First-principles data

r2SCAN+rVV10 gives a freestanding sheet of Ta2CSb2 (space group R-3m) (1L nanosheet) a DOS within ~0.2 eV of E_F of 0.414 states/eV per atom.
DFT-HSE06 predicts that Al5InGa2Sb4As4 (space group P1) has a mean In–neighbor distance (4 nearest neighbors) of 2.684 Å.
PET-MAD-S 1.6 (machine-learned potential) gives the Mg2Cd3STe4 (11-20) surface (space group R3m) (thickness t = 4.5 Å) a surface energy per unit area of 0.25 J m⁻².
HSEsol gives rutile ruthenium dioxide a DOS within ~0.4 eV of E_F of 0.227 states/eV per atom.
mBEEF predicts that the In_Al^× defect in In2Ga3AlAs6 (space group Pmm2) (pure-element reservoirs, 48-atom supercell) (remark: doubtful: it includes the strain energy of another functional's geometry) has a formation energy of 0.85 eV.
optB86b-vdW gives the Y_Sr defect (9-fold site) in Sr4Ti3O10 (space group I4/mmm) (12.5% Y-doped) (remark: doubtful) a calculated widest DOS gap near the Fermi level E_F of 2.001 eV. Experimentally, Sr4Ti3O10 (I4/mmm) has a band gap of 3.39 eV (film, 49.3 nm, in the basal plane, ellipsometry and reflectivity).
DFT-r2SCAN gives LiAlO2 (space group R3m) a one-third of the trace of the high-frequency dielectric tensor of 2.865, a polarization-averaged long-wavelength refractive index of 1.693 and a birefringence (n_e − n_o) of -0.047. In the lab, LiAlO2 (phase not stated) shows a refractive index of 1.6223 (at 589 nm, middle principal value).
MVS gives the Ge_B defect in chalcopyrite CuBSe2 (1 in every 8 substituted) a calculated electronic gap between occupied and empty levels of 0.000 eV.